First-principles data

- Co2Pt5Ru3Si5 (space group No. 160): GGA-PBEsol density of states N(E) averaged over approximately E_F ± 0.4 eV 0.906 states/eV per atom
- Zn5SeTe4 (space group I-4): rSCAN V/N 27.1 Å^3/atom
- TiFe2Cd (space group No. 123): GGA-PBEsol (remark: doubtful) calculated density 8.341 g/cm³, ⟨d_NN⟩ 2.613 angstrom, unit-cell parameter a 4.043 angstrom, c lattice constant 3.313 angstrom, average nearest-neighbor distance at the 8-coordinate Cd site 2.613 angstrom
- NbW4Si3C8 (space group P3m1): SCAN theoretical band gap E_g 0.00 eV
- KNaTa2O6 (space group No. 38): HSE06@PBE theoretical min. direct gap 4.172 eV
- BaVO2H (space group No. 123): LAK net spin moment 0.00 μ_B/atom
- Tl2GeSe3 (space group No. 2): MVS theoretical min. direct gap 1.612 eV; vs experiment: band gap = 1.7 eV (triclinic)
- TiN (space group P-6m2), on the lattice of MoN: HSE06 hybrid DFT theoretical band gap E_g 0.00 eV; vs experiment: unstrained TiN (phase not stated): band gap = 0 eV (metallic, no gap)
- Ti3MoCo2Si2Ge (space group No. 38): HSE12 (remark: doubtful: it includes the strain energy of another functional's geometry) energy difference ΔE with respect to the Pm ordered configuration 51.10 meV/atom
- MgAt2 (space group No. 122): mTASK theoretical band gap E_g 5.64 eV
- CdCN2 (space group No. 166): HSE06 hybrid DFT unit-cell parameter a 3.578 angstrom, c lattice constant 14.53 angstrom, calculated density 4.715 g/cm³, ⟨d_NN⟩ 1.516 angstrom, min. N–1NN distance 1.226 angstrom, longest N bond length in the first coordination shell 1.226 angstrom; vs experiment: a = 3.532, c = 14.555 Å (diffraction)
- Mg2Zn2TeS3 (space group Cm): r2SCAN meta-GGA theoretical min. direct gap 2.117 eV